At the PET-MAD-S 1.6 (machine-learned potential) level, Cu2In2STe3 in C2 shows a B_0 of 52 GPa.
At the TASK level, Ga2Al3PAs4 in R3m shows an average electron effective mass of 0.35 m₀.
At the PBEsol level, Al1 As1 B5 Sb5 in Pm, No. 6 shows a m_h* (harmonic average over directions) of 0.217 m₀, a polycrystalline shear modulus in the Voigt-Reuss-Hill approximation of 71.83 GPa, an E_VRH of 172.5 GPa, a Poisson's ratio ν_H in the Hill approximation of 0.201 and a Vickers hardness (empirical model) of 10.85 GPa.
At the BLYP level, ordered Ga0.4Al0.6 in R-3m, No. 166 shows a heat of formation of 0.06 eV atom⁻¹.
According to HSE06, Be6 O1 S5 in P31m, No. 157 (+1.6% biaxial strain in the (0001) plane, other dimensions held) has a computed smallest valence-to-conduction band gap at the same k-point of 4.963 eV.
According to PBEsol, Ag2 Cu2 In2 Ti1 Zr1 in P-4m2, No. 115 has a heat of formation of -0.13 eV atom⁻¹.
According to PBEsol, Be2 S1 Se3 Te1 Zn3 in Cm, No. 8 (remark: without LO-TO splitting) has a top zone-centre optical mode of 536 cm^-1.
According to r²SCAN, B2 Nb1 in R-3m, No. 166 has a heat of formation of -0.28 eV atom⁻¹. Experiment gives B2 Nb1 (P6/mmm) a formation enthalpy of -251 kJ/mol.
According to HSE06, ordered GeS0.5Te0.5 in Cm, No. 8 has a V/N of 24.4 Å³ per atom.
According to PBEsol, Al3 Ga1 P2 Sb2 in P-4m2, No. 115 (-1% uniaxial strain along [001]) (remark: doubtful) has a static k value of 13.4.
At the HSE06 level, orthorhombic LaScO3 in Pnma (+1.6% biaxial strain in the (001) plane, other dimensions held) shows a computed smallest valence-to-conduction band gap at the same k-point of 5.858 eV, an energy relative to the unstrained structure of 7.535 meV per atom and a direction-averaged in-plane stress σ_ip (positive for tension) of 5.498 GPa. In experiments on unstrained LaScO3 (Pnma), the band gap is 6.0 eV (onset of optical conductivity).
At the r²SCAN level, Nb5Cr in Cmmm (-2.4% biaxial strain in the (010) plane) (remark: without LO-TO splitting) shows a top zone-centre optical mode of 250 cm^-1.